Computed values

PbV2O6 (C222) by HSE06 hybrid DFT → average volume per atom 15.2 Å3/atom
CaIrO3-type MgGeO$_{3}$, +1.5% uniaxial strain along [010] by r2SCAN meta-GGA → average volume per atom 9.2 Å3/atom [observed: unstrained MgGeO3 (C2/c): volume = 10.88 Å³/atom (293 K, diffraction)]
TaNi$_{3}$ (Fmmm, No. 69) by BEEF-vdW → average volume per atom 12.5 Å3/atom [observed: TaNi3 (Pmmn): volume = 12.22 Å³/atom (diffraction)]
LaCo2Ga2B (P4/mmm) by PET-OMat-S (machine-learned potential) → average volume per atom 15.3 Å3/atom
ordered Sn$_{0.75}$Ge$_{0.25}$S$_{0.5}$Se$_{1.5}$ (P3m1, No. 156), -0.8% biaxial strain in the (0001) plane by DFT-LDA → average volume per atom 22.9 Å3/atom
Lu$_{2}$Si$_{2}$Se$_{7}$ (C2/m, No. 12) by DFT (PBEsol) → average volume per atom 26.7 Å3/atom
MoMnFeAl (P4mm, No. 99), +1.2% biaxial strain in the (100) plane by r2SCAN meta-GGA → average volume per atom 12.6 Å3/atom
Sc$_{4}$In$_{2}$N (I4/mmm, No. 139) by DFT (PBEsol) → average volume per atom 20.0 Å3/atom
CuGaSeS (Cc, No. 9) by DFT-LDA → average volume per atom 19.5 Å3/atom
Ca2Li2HfSe5 (C2/m) by r2SCAN+D3(BJ) → average volume per atom 22.1 Å3/atom
CdMg$_{2}$O$_{3}$ (P3m1, No. 156) by DFT (PBEsol) → average volume per atom 13.2 Å3/atom
Cs$_{2}$CdBr (Cmcm, No. 63) by r2SCAN meta-GGA (remark: doubtful: two programs disagree under PBEsol) → average volume per atom 52.6 Å3/atom
CuAlSe$_{2}$ (P4$_{2}$/m, No. 84) by DFT-LDA → average volume per atom 23.3 Å3/atom [observed: CuAlSe2 (I-42d): volume = 21.54 Å³/atom (diffraction)]
ordered AlSb$_{0.4}$As$_{0.6}$ (Cm, No. 8) by DFT (PBEsol) → average volume per atom 25.2 Å3/atom
BaSrSbI (R3m, No. 160) by HSE06 hybrid DFT → average volume per atom 43.4 Å3/atom
KSc2BiO6 (R3), at 8 GPa by PET-MAD-S 1.6 (machine-learned potential) → average volume per atom 12.7 Å3/atom
Ag$_{2}$ZnPbTe$_{4}$ (I$\bar{4}$2m, No. 121), at 3 GPa by HSE06 hybrid DFT → average volume per atom 31.1 Å3/atom
Sc2CH2 (P-3m1) by PET-OMat-S (machine-learned potential) → average volume per atom 10.8 Å3/atom
Au2In2TeSe3 (C2) by DFT (PBEsol) → average volume per atom 26.9 Å3/atom
LaRhGe$_{3}$ (I4mm, No. 107) by mBEEF → average volume per atom 19.4 Å3/atom
In$_{3}$Ga$_{3}$As$_{2}$P$_{4}$ (Pmm2, No. 25) by DFT (PBEsol) → average volume per atom 23.5 Å3/atom
YCd$_{5}$ (F$\bar{4}$3m, No. 216) by r2SCAN+SOC → average volume per atom 23.1 Å3/atom
Hf$_{5}$Co (P4/mmm, No. 123) by HISS → average volume per atom 20.3 Å3/atom
KMg$_{4}$P$_{3}$ (P4/mmm, No. 123) by PET-MAD-S 1.6+D3(BJ) (machine-learned potential) → average volume per atom 23.0 Å3/atom
SrYGa$_{4}$ (F$\bar{4}$3m, No. 216) by vdW-DF2 → average volume per atom 23.7 Å3/atom
NaScBi2O6 (R3) by r2SCAN meta-GGA → average volume per atom 14.0 Å3/atom
ordered Ba$_{0.5}$Ca$_{2.5}$GaO (I4/mmm, No. 139) by vdW-DF3-opt1 → average volume per atom 22.5 Å3/atom
BaPdHgIn (R3m) by HSE06 hybrid DFT → average volume per atom 29.3 Å3/atom
Ag$_{2}$CoSiO$_{4}$ (I$\bar{4}$2m, No. 121) by DFT (PBEsol) → average volume per atom 12.6 Å3/atom
Mo2Ag2Cu (I4mm) by optB88-vdW → average volume per atom 15.5 Å3/atom
AlNbO$_{4}$ (Cmmm, No. 65) by MACE-MPA-0 (machine-learned potential) → average volume per atom 10.7 Å3/atom
SnCdSeTe (Pmn2$_{1}$, No. 31) by rVV10 → average volume per atom 28.9 Å3/atom